First-principles data

formula & space group & system & method & remark & result & measured \\
\hline
TlCdPCl6 & P312 & - & LDA & - & enthalpy of formation -0.94 eV atom⁻¹ & - \\
ScInGa$_{2}$N$_{4}$ & R$\bar{3}$m & +2.4% biaxial strain in the (0001) plane, other dimensions held & HSE06 & - & calculated min. direct gap 2.602 eV & - \\
Al$_{7}$P$_{4}$SbAs$_{2}$ & P1 & - & r2SCAN & - & calculated bandgap energy 1.71 eV & - \\
MoNb$_3$CN$_2$ & Imm2 & - & MS-B86bl & - & calculated bandgap energy 0.00 eV & - \\
CrCo$_{2}$ & P6$_{3}$/mmc & - & PBEsol & - & enthalpy of formation 0.07 eV atom⁻¹ & - \\
Ge$_{5}$Sn$_{3}$ & R3m & - & r2SCAN & - & DOS near E$_{F}$ (about ±0.2 eV) 0.044 states/eV per atom & - \\
BaNiO2 & Cmcm & +1.2% shear strain between [001] and [010] & TPSSh & - & calculated min. direct gap 1.782 eV; elastic strain energy 0.150 meV per atom; τ$_{shear}$ 0.278 GPa & - \\
magnesite (MgCO3) & R-3c & -1.5% biaxial strain in the (0001) plane & PBEsol & - & average electron effective mass 1.18 mₑ & - \\
Sn$_{5}$S$_{2}$SeTe$_{2}$ & C2/m & - & PBEsol & - & enthalpy of formation -0.37 eV atom⁻¹ & - \\
Si$_{5}$Ge$_{3}$Sn$_{2}$ & R3m & at 4 GPa & SCAN+rVV10 & - & atomic volume 22.2 Å³/atom & - \\
Zn3Al & Pm-3m & - & PBEsol & - & ρ(300 K) 4.2 micro-ohm cm & - \\
HgBeS$_{2}$ & Cm & - & r2SCAN & - & lowest zone-center optical phonon frequency (negative if imaginary) 21.45 cm-1 & - \\
Ga4AlSb5 & I-4 & - & mTASK & - & calculated min. direct gap 1.143 eV & Al0.2Ga0.8Sb (alloy, F-43m): band gap 0.94 eV (300 K, cast ingot, p-type 8.6e17 to 2.8e18 cm-3, optical) \\
TiRh$_{2}$Sn & I4/mmm & - & PET-MAD-S 1.6 (machine-learned potential) & - & enthalpy of formation -0.77 eV atom⁻¹ & - \\
PdZn$_{3}$N & Pm$\bar{3}$m & - & HSE12s+SOC & - & DOS near E$_{F}$ (about ±0.2 eV) 0.312 states/eV per atom & - \\
boron monoselenide (BSe) & R$\bar{3}$m & -1% biaxial strain in the (0001) plane & r2SCAN+rVV10 & - & elastic strain energy 3.048 meV per atom; average in-plane stress (σ$_{xx}$ + σ$_{yy}$)/2 (tensile > 0) -3.010 GPa & - \\
MgZrZn$_{2}$ & Amm2 & - & r2SCAN & - & enthalpy of formation -0.18 eV atom⁻¹ & - \\
ScTi & P$\bar{3}$m1 & 4 + 4 superlattice & SevenNet-l3i5 (machine-learned potential) & - & enthalpy of formation 0.02 eV atom⁻¹ & - \\
tetragonal cesium superoxide & I4/mmm & - & HSE06 & - & atomic volume 23.6 Å³/atom & volume 24.55 Å³/atom (diffraction) \\
Cu$_{2}$Ga$_{2}$Te$_{3}$Se & C2 & - & PBEsol & doubtful: the gap is so narrow that the bands may be inverted & hole effective mass m$_{h}$* harmonically averaged over directions 0.110 mₑ & - \\
chalcopyrite magnesium silicon phosphide & I$\bar{4}$2d & on the lattice of CdSiP2 & DD-PBE0+SOC & - & calculated min. direct gap 2.197 eV & unstrained MgSiP2 (chalcopyrite, I-42d): band gap 2.03 eV (298 K, pseudodirect, E perpendicular to c, photoconductivity) \\
Lu2Se3 & P-3m1 & - & PBEsol & without LO-TO splitting & maximum zone-center phonon frequency (no LO-TO splitting) 194 cm-1 & - \\
NbRhAl$_{2}$ & P4/mmm & - & HSE06 & - & lowest zone-center optical phonon frequency (negative if imaginary) 145.0 cm-1 & - \\
cadmium oxide (CdO) & R3m & - & CAM-B3LYP & - & calculated min. direct gap 3.937 eV & CdO (Fm-3m): smallest direct gap 2.2 eV \\